[SevenNet-0 (machine-learned potential)] AgYMg (No. 157), substitutional strontium impurity at the yttrium site, on 1 of 9 sublattice sites: substitution energy = 0.36 eV
[GGA-PBE] TlSe-type InTlSe2, neutral thallium antisite on the indium site, 32-atom cell, chemical potentials of the pure elements (remark: doubtful: it includes the strain energy of another functional's geometry): formation energy = 1.04 eV
[PBE+D3] GeSiO4 (Cmmm): mean atomic volume = 8.9 Å3/atom
[GGA-PBEsol] NaGaTe2 (I4/mcm): unit cell dimension a = 8.085 Å, cell length c = 6.745 Å, theoretical density = 5.241 g/cm3, average distance from each atom to its closest neighbor = 2.832 Å, minimum atomic pair distance r_min = 2.652 Å [measured: a = 8.22 Å]